cubic caesium cadmium chloride [No. 221], biaxial ε∥ = +3%, (001) plane by SevenNet-l3i5+D3(BJ) (machine-learned potential) -> E(ε) − E(0) 9.104 meV atom⁻¹, avg. in-plane stress (+ = tension) 1.568 GPa
LiScF4 [R-3m], +1.5% shear strain between [0001] and [1-100] by HSEsol -> calculated Eg (direct) 8.283 eV
PbAl2TiO6 [No. 164] by SevenNet-l3i5 (machine-learned potential) -> bulk modulus B0 144 GPa
NaHTi2O5 [No. 8] by r2SCAN -> calculated band-gap energy 0.54 eV
WSn2NbS8 [No. 156] by LDA (remark: doubtful: it includes the strain energy of another functional's geometry) -> E_form -0.61 eV atom⁻¹
SnSi5C6 [No. 156], uniaxial strain ∥ [11-20]: +3% by LDA -> average volume per atom 11.3 Å³/atom
YInAlGaO6 [No. 146], (0001) biaxial strain, ε∥ = +1%, ε⊥ = 0 by HSE06@PBE -> calculated Eg (direct) 4.374 eV
molybdenum(VI) oxide (MoO3), sheet by LAK -> orientationally averaged effective hole mass (harmonic average) 1.234 m_e
ordered Sn0.5Ge0.5Se [No. 31], biaxial ε∥ = -1.5%, (010) plane by HSE06 -> calculated band-gap energy 0.47 eV
IrCo2 [Immm], +4.5% biaxial strain in the (010) plane, other dimensions held by PET-OMat-S (machine-learned potential) -> E(ε) − E(0) 48.97 meV atom⁻¹, avg. in-plane stress (+ = tension) 14.05 GPa
WSO6 [I4/mmm], at 7.5 GPa by PBEsol -> average volume per atom 10.6 Å³/atom
rhombohedral LAO [No. 167] by GW (G0W0@PBE) -> calculated band-gap energy 5.83 eV; vs experiment: band gap 5.6 eV (single crystal, optical measurement)
Li2TiWO6 [No. 146] by PBEsol -> calculated Eg (direct) 3.624 eV
sphalerite (zinc sulphide), uniaxial strain ∥ [110]: -0.5% by PBE -> average volume per atom 20.1 Å³/atom; vs experiment: unstrained ZnS (F-43m): volume 19.78 Å³/atom (diffraction)
Nb2S5 [P2/m] by r2SCAN -> electronic DOS g(EF) 0.670 states/eV per atom
KMgScN2 [No. 115], uniaxial strain ∥ [001]: +0.8% by PBEsol -> frequency of the lowest Γ-point optical mode (negative values denote imaginary frequencies) 50.51 cm⁻¹